First-principles data

## AlCdLa [C2/m]
r²SCAN results
bulk modulus: 58 GPa

## AuHf₂Sb₃ [P4̄m2]
r²SCAN results
width of the hyperbolic range of photon energy: 0.00 eV
chroma C*: 9
lightness L*: 73
redness a*: 8
yellowness b*: 4
least plasma energy over polarisations: 2.39 eV

## C49 HfSi2 [Cmcm]
anisotropic Eliashberg theory in r²SCAN results
superconducting temperature by anisotropic Eliashberg theory in r2SCAN: 0.0 K

## MoI3 [P63/mcm]
r²SCAN+U+rVV10 results
remark: without scattering by spins
lattice thermal conductivity along a at 300 K by the Boltzmann equation in r2SCAN+U: 0.48 W/(m K)
lattice thermal conductivity along b at 300 K by the Boltzmann equation in r2SCAN+U: 0.48 W/(m K)
lattice thermal conductivity along c at 300 K by the Boltzmann equation in r2SCAN+U: 6.02 W/(m K)
mean lattice thermal conductivity with one isotope of each element at 300 K by the Boltzmann equation in r2SCAN+U: 2.40 W/(m K)
lattice thermal conductivity in its best direction at 300 K by the Boltzmann equation in r2SCAN+U: 6.02 W/(m K)

## AgGaTe2 [I-42d]
r²SCAN+rVV10, harmonic results
root-mean-square displacement of Te along one axis at 298 K by r2SCAN with dispersion forces: 0.1249 Å

## AlHg₂CuS₄ [I4̄], wavelength: 940, thickness: 600, diameter: 5, bias: 1.2, gap: HSE06, bands: hse06, shift: -0.11
AMSET (on HSE06's bands) results
remark: with an input set by hand
mobility of electrons in the photodiode: 176.0 cm²/(V s)
mobility of holes in the photodiode: 11.4 cm²/(V s)

## HfSc₄N₅ [R3̄m]
r²SCAN results
magnetic moment: 0.00 μB per atom

## PtTi₂ [Fd3̄m]
r²SCAN results
magnetic moment: 0.00 μB per atom

## Ga₂Ag₄La [Cmmm]
r²SCAN results
shear modulus: 31 GPa
Young's modulus: 83 GPa

## Ag [Fm-3m]
r²SCAN results
density: 10.36 g/cm³
energy above competing phases: 2 meV/atom
cohesive energy: 2.87 eV/atom
states at Fermi level: 0.26 per eV per atom
measured: density 10.5 g/cm³ (cubic close-packed), cohesive energy 2.95 eV per atom (0 K)

## Pt₃NdB [P4mm]
PBEsol results
resistivity at 300 K of a square wire 8 nm wide: 37.3 μΩ cm

## Ti4Al5 [I4/mmm], (100) surface
r²SCAN results
surface energy: 1.97 J/m²

## Bi₂GeSe₄ [R3m]
HSE06 results
calculated least direct gap: 0.46 eV

## TaON [C2/m]
HSE06 results
calculated least direct gap: 3.66 eV
measured: smallest direct gap 2.59 eV (powder, optical)

## HfCuAu [P4/nmm]
r²SCAN, with independent particles results
film's extinction coefficient k at 193 nm: 2.34
film's refractive index n at 193 nm: 1.56

## Ca2LaSbO6 [P21/c]
r²SCAN results
volume: 14.0 Å³ per atom